DFT results

## TiCoNi2Al4 (P4/mmm)
DFT (LDA) results
DOS near EF (about ±0.2 eV): 0.556 states/eV per atom

## VMo5N3 (P3m1)
PET-OMAD-S (machine-learned potential) results
lowest optical phonon frequency at Γ (imaginary shown as negative): 75.10 cm^-1

## GeSc2Se4, sheet
DFT (LDA) results
remark: doubtful
electron affinity χ: 5.25 eV

## orthorhombic potassium niobate, at 5 GPa
AM05 results
calculated E_gap: 1.86 eV

## Sr3Ga3Ge2TaO14 (No. 150), +2% biaxial strain in the (0001) plane
DFT-r2SCAN results
V/N: 13.9 Å³/atom

## Ti5Co4Nb (No. 123), on the lattice of NbCo4Al5
PBEsol+DMFT results
calculated E_gap: 0.00 eV

## SrCa5Te6 (C2/m)
DFT-r2SCAN results
V/N: 33.5 Å³/atom

## 15R-zinc sulphide
DFT-r2SCAN results
V/N: 19.6 Å³/atom
lab value: volume = 19.85 Å³/atom (15-layer polytype, diffraction)

## InAg4La (No. 65)
WC results
remark: doubtful: it includes the strain energy of another functional's geometry
ΔHf: -0.23 eV atom⁻¹

## PbMg2Cl6 (No. 162)
DFT-PBEsol results
V/N: 24.6 Å³/atom

## YBaBS4 (No. 12)
DFT-r2SCAN results
V/N: 23.2 Å³/atom

## Hg3GeO4 (No. 1)
r2SCAN+D3(BJ) results
V/N: 17.3 Å³/atom